Simulation summary

Crystal	Symmetry	Case	Method	Result	measured
β-V2O5	P21/m	+2% uniaxial strain along [010]	HSE06+D3(BJ)	theoretical smallest direct gap 3.072 eV	unstrained V2O5 (Pmmn): smallest direct gap 2.3 eV (powder, diffuse reflectance)
TlK$_2$As	Amm2	-	DFT-HSE06	theoretical smallest direct gap 0.752 eV; hole mass (harmonic mean over directions) 0.548 m_e	-
silver orthothiophosphate	Pmn2$_1$	sheared by +2.25% between the [001] and [010] axes	DFT-HSE06	theoretical smallest direct gap 2.284 eV; energy relative to the unstrained cell 0.436 meV/atom; shear stress 0.283 GPa	unstrained Ag3PS4 (Pmn21): band gap 2.43 eV (powder, diffuse reflectance)
Ag4Tl4S6TeSe	P1	+1.2% uniaxial strain along [001]	DFT-HSE06	theoretical smallest direct gap 0.263 eV	-
GaAu$_2$AsSe$_4$	I$\bar{4}$	-	mBJ	theoretical smallest direct gap 1.184 eV	-
bismuth tungsten oxide	C2/m	-2% (100) biaxial strain	vdW-DF-C09	theoretical smallest direct gap 2.159 eV	-
TaPb$_2$AlO$_6$	I4/m	under 6 GPa	ωB97X	theoretical smallest direct gap 9.244 eV	-
TaBiBa$_2$O$_6$	R$\bar{3}$	under 2 GPa	evGW0@PBEsol	theoretical smallest direct gap 3.683 eV; median energy of the optical transitions 8.214 eV	TaBiBa2O6 (R-3): band gap 3.2 eV (film, 40 nm, optical absorption)
C$_4$H$_8$I$_4$Sn	P$\bar{4}$2$_1$c	(110) in-plane biaxial strain of +1.5%, no out-of-plane cell relaxation	r2SCAN+D3(BJ)	theoretical smallest direct gap 3.377 eV	-
CdH$_2$F$_4$	Fddd	-	DD-RSH-CAM	theoretical smallest direct gap 11.00 eV	-
ordered PbSr$_{0.5}$Ca$_{0.5}$Se$_2$	P2/m	-	HSE12	theoretical smallest direct gap 2.274 eV	-
Ta2O5	C2/m	-1.5% biaxial strain in the (010) plane	DD-RSH-CAM	theoretical smallest direct gap 6.380 eV	unstrained Ta2O5 (Amm2): band gap 4.0 eV (powder, diffuse reflectance)
ilmenite-type ZnSiO3	R-3	+1.2% uniaxial strain along [0001]	DFT-r2SCAN	theoretical smallest direct gap 4.775 eV	-
Cd$_3$Sn$_3$SSe$_5$	P3m1	-	DFT-HSE06	theoretical smallest direct gap 1.287 eV	-
In4Al2NAs5	P3m1	at 3 GPa	revM06	theoretical smallest direct gap 1.339 eV	-
elemental bromine	Cmce	under 2 GPa	DFT (LDA)	theoretical smallest direct gap 1.297 eV	-